{"formula": "TaTiCN", "sg": "R3m", "case": "(112̄0) surface plane, 6.1 Å film", "xc": "GGA-PBEsol", "mean distance to the nearest neighbour [Å]": 2.049, "distance between the film's outermost nuclei [Å]": 4.670, "shortest distance between two atoms [Å]": 1.986}
{"formula": "PbS", "case": "film with its surfaces parallel to the (110) planes, about 8 Å thick", "xc": "rev-vdW-DF2", "lattice constant a [Å]": 4.245, "lattice constant b [Å]": 6.004, "mean distance to the nearest neighbour [Å]": 2.755, "height between the outermost atoms [Å]": 6.349}
{"formula": "RuNi", "sg": "R3̄m", "case": "(112̄0) surface plane, 5.2 Å film", "xc": "WC", "density of states within about 0.2 eV of the Fermi level [states/eV per atom]": 2.098}
{"formula": "Ge₂PBr", "case": "substitutional Li impurity at the Ge site (Li_{Ge}) (3-fold site) in a sheet, 6.25% Li", "xc": "GGA-PBE", "height between the outermost atoms [Å]": 8.730, "mean distance from the doped site to its 3 nearest neighbours [Å]": 2.502, "change in area per atom [%]": 3.074}
{"formula": "CoTe2", "sg": "Pnnm", "case": "(010) surface, 18.6 Å film", "xc": "r²SCAN", "computed band gap [eV]": 0.00, "measured": "bulk CoTe2 (Pnnm): band gap 0 eV (a metal, no gap)"}
{"formula": "Al₂Ni", "sg": "P3̄m1", "case": "(112̄0) surface plane, 5.6 Å film", "xc": "GGA-PBEsol", "work function [eV]": 4.41}
{"formula": "Bi2InSbS2Te4", "sg": "Pm", "xc": "LDA", "computed band gap [eV]": 0.29}
{"formula": "VLi₂O₂F", "sg": "C2/m", "case": "(1 1 0) surface plane, 7.9 Å film", "xc": "HSE06", "computed band gap [eV]": 1.84}
{"formula": "ZnCdNF", "sg": "P3m1", "xc": "GGA-PBEsol", "elastic Debye temperature [K]": 244.9}
{"formula": "cubic SnK₂Cl₆", "sg": "Fm3̄m", "xc": "HSE06@PBE", "computed band gap [eV]": 3.74}
{"formula": "Tl₂Te₅", "sg": "I4/m", "xc": "MACE-MPA-0 (machine-learned potential)", "energy of formation [eV/atom]": -0.07}
{"formula": "Ga2S2Se", "sg": "Imm2", "case": "(100) surface, 5.6 Å film", "xc": "GGA-PBE", "computed band gap [eV]": 1.71}
{"formula": "Cd5S3Se2", "sg": "I-4m2", "case": "(100) surface, 4.2 Å film", "xc": "LDA", "computed smallest direct gap [eV]": 2.050}
{"formula": "Cr3Si-type PtNb₃", "case": "neutral Nb antisite on the Pt site (Nb_{Pt}), 32-atom cell", "xc": "GGA-PBEsol", "density of states within about 0.4 eV of the Fermi level [states/eV per atom]": 0.973}
{"formula": "ordered In₀.₅Al₀.₅N", "sg": "Pna2₁", "case": "(0 1 0) surface plane, 16.6 Å film", "xc": "r²SCAN", "ionization energy [eV]": 5.79}
{"formula": "HfTe5", "sg": "Cmcm", "case": "neutral Hf vacancy, 36-atom cell", "xc": "r²SCAN+D3(BJ)", "mean outward shift of the defect site's first shell of neighbours [Å]": -0.146, "largest shift of a host atom [Å]": 0.657}